Ru2CoNiSi8 [Cm], -1% uniaxial strain along [010] by GGA-PBEsol -> volume per atom 14 Å^3/atom
ZrTi2O6 [C2] by GGA-PBEsol (remark: doubtful) -> volume per atom 21 Å^3/atom
ReMoO6 [P4/mmm] by GGA-PBE -> volume per atom 14 Å^3/atom
Y2O2Te [I4/mmm], +1% (001) biaxial strain by CHGNet 0.3.0+D3(BJ) (machine-learned potential) -> volume per atom 19 Å^3/atom
Pb2AlBiO6 [Fm-3m] by r²SCAN -> volume per atom 13 Å^3/atom
NbW2MoS8 [P3m1], at 1 GPa by GFN1-xTB (tight binding) -> volume per atom 17 Å^3/atom
ordered In0.125Ga0.75Al0.125N [P-42m] by PET-MAD-S 1.6 (machine-learned potential) -> volume per atom 12 Å^3/atom
Li2AuGa [F-43m], at 15 GPa by LDA -> volume per atom 12 Å^3/atom [experimental value: Li2AuGa (F-43m) at ambient pressure: volume 14.81 Å³/atom (diffraction)]
2H-SiC, hexagonal wurtzite as starting point by r²SCAN -> volume per atom 10 Å^3/atom [experimental value: volume 10.34 Å³/atom (diffraction)]
TiW2MoS8 [Pmm2] by GFN1-xTB (tight binding) -> volume per atom 17 Å^3/atom
ordered Sn0.5Si2Ge1.5C [Cm], uniaxial strain ε = -2% along [001] by GGA-PBEsol -> volume per atom 17 Å^3/atom
zinc blende GaN [F-43m] by GGA-PBEsol -> volume per atom 11 Å^3/atom [experimental value: GaN (P63mc): volume 11.52 Å³/atom (diffraction)]
HfZrO4 [Cmmm], +0.5% biaxial strain in the (001) plane by SevenNet-l3i5 (machine-learned potential) -> volume per atom 13 Å^3/atom
ordered Hg0.5Zn0.5Te [P-4m2] by Stillinger-Weber (force field) -> volume per atom 31 Å^3/atom
TaMoCo4Ni2 [Amm2] by EAM (force field) -> volume per atom 12 Å^3/atom
Co2Pt2PdNi [C2/m], at 3 GPa by EAM (force field) -> volume per atom 13 Å^3/atom
PbSn4Se5 [I4/mmm] by GGA-PBEsol -> volume per atom 27 Å^3/atom
MoWN2 [P-6m2], P-6m2 order with 12% unlike pairs by r²SCAN -> volume per atom 10 Å^3/atom
LiInO2 [P-6m2] by LDA -> volume per atom 12 Å^3/atom
AgTaO3 [R-3c], uniaxial strain ε = +3% along [1-100] by SevenNet-0 (machine-learned potential) -> volume per atom 13 Å^3/atom [experimental value: unstrained AgTaO3 (R3c): volume 12.10 Å³/atom (diffraction)]
Co3O4 [Fd-3m], -0.75% biaxial strain in the (111) plane by GGA-PBEsol (remark: not the ground state) -> volume per atom 9 Å^3/atom [experimental value: unstrained Co3O4 (Fd-3m): volume 9.37 Å³/atom (diffraction)]
Ag3CdNiSe4 [P-43m], uniaxial strain ε = +1% along [001] by PET-OMat-S (machine-learned potential) -> volume per atom 25 Å^3/atom
Zr4C3 [R-3m] by GGA-PBEsol -> volume per atom 15 Å^3/atom
CsPbBr3 [Amm2], uniaxial strain ε = -1.2% along [010] by LDA -> volume per atom 37 Å^3/atom [experimental value: unstrained CsPbBr3 (Pnma): volume 39.83 Å³/atom (diffraction)]